At the PBEsol level, Mo4GaTe4Se4 (space group F-43m) shows a volume per atom of 22.8 Å³ per atom. Measurements on it find a volume of 23.03 Å³/atom (diffraction). At the LDA level, Ca2 F2 Te1 (space group P3̄m1, trigonal) shows a volume per atom of 19.3 Å³ per atom. According to r2SCAN, Nb2GaSi (space group P63/mmc) has a volume per atom of 17.6 Å³ per atom. According to vdW-DF3-opt1, K1 Nb1 S3 (space group Amm2, orthorhombic) has a volume per atom of 23.1 Å³ per atom. At the PBEsol level, lanthanum manganese oxide (LaMnO₃) (space group R3̄, rhombohedral) (remark: not the ground state) shows a volume per atom of 11.6 Å³ per atom. Measurements on LaMnO3 (Pnma) find a volume of 12.24 Å³/atom (diffraction). At the PET-OMat-S (machine-learned potential) level, TaMnNi6 (space group P4/mmm) shows a volume per atom of 11.8 Å³ per atom. According to PET-OMAD-S (machine-learned potential), ordered Cd₀.₂Zn₀.₈Te (space group R3̄m, rhombohedral) has a volume per atom of 23.5 Å³ per atom. At the PBEsol level, Ag6 O6 Se1 (space group R3̄, rhombohedral) shows a volume per atom of 13.4 Å³ per atom. According to EAM (force field), Cu3 Ti1 Zr2 (space group P4/mmm, tetragonal) has a volume per atom of 15.6 Å³ per atom. At the PBEsol level, Co4 Fe1 In5 (space group P4/mmm, tetragonal) shows a volume per atom of 14.8 Å³ per atom. At the rVV10 level, C₁₀H₆S₂ (space group P1̄, triclinic) (pressurized to 1.5 GPa) shows a volume per atom of 10.2 Å³ per atom. Measurements on C10H6S2 (P-1) at ambient pressure find a volume of 11.80 Å³/atom (298 K, diffraction). At the PBEsol level, O4 Ta1 Ti1 (space group P2₁/c, monoclinic) shows a volume per atom of 11.0 Å³ per atom. At the LDA level, gallium monosulfide (GaS) (space group Cmcm, orthorhombic) shows a volume per atom of 20.5 Å³ per atom. In experiments on GaS (P63/mmc), the volume is 21.57 Å³/atom (diffraction). At the SevenNet-l3i5 (machine-learned potential) level, ordered Cd₀.₄Zn₀.₆S₀.₆Se₀.₄ (space group R3m, rhombohedral) (uniaxial strain ∥ [0001]: +2.4%) shows a volume per atom of 24.2 Å³ per atom. According to PBEsol, HfTi3CrC5 (space group R3m) has a volume per atom of 10.0 Å³ per atom. At the PET-OMat-S (machine-learned potential) level, BeHg2SSe2 (space group P3m1) shows a volume per atom of 20.2 Å³ per atom.